Mo2VO6 (P42/mnm) / r²SCAN / volume 10.6 Å³ per atom
Sr4MnPdO8 (Cmmm) / r²SCAN / volume 13.3 Å³ per atom
VTaTi4 (C2/m) / r²SCAN / volume 17.1 Å³ per atom
TiS5 (Cmcm) / r²SCAN+rVV10 / volume 20.3 Å³ per atom
Zr3GeN2 (P63/mmc) / r²SCAN / volume 14.5 Å³ per atom
Nb7Si8PO32 (Fmm2) / r²SCAN / volume 10.7 Å³ per atom
AuIrBa3 (P21/m) / r²SCAN / volume 37.0 Å³ per atom
CuInTe2 (I-42d) / HSE06+D3 / volume 29.0 Å³ per atom [experiment: volume 29.33 Å³/atom (diffraction)]
MnP-type VAs, ISPIN = 1 / r²SCAN+rVV10 / volume 15.0 Å³ per atom
SnCdCuAgSe4 (I-4) / HSE / volume 26.5 Å³ per atom
Cu13Li3 (Amm2) / r²SCAN / volume 11.6 Å³ per atom
Sn3Ti5O (P63/mcm) / r²SCAN / volume 16.6 Å³ per atom
AlNi6V (P63/mmc) / r²SCAN / volume 10.8 Å³ per atom
SnAgSe2 (R-3m) / r²SCAN+rVV10 / volume 22.7 Å³ per atom
CuSbF6 (Fm-3m) / r²SCAN / volume 16.4 Å³ per atom
Mo3MnB4 (Pm) / r²SCAN / volume 10.0 Å³ per atom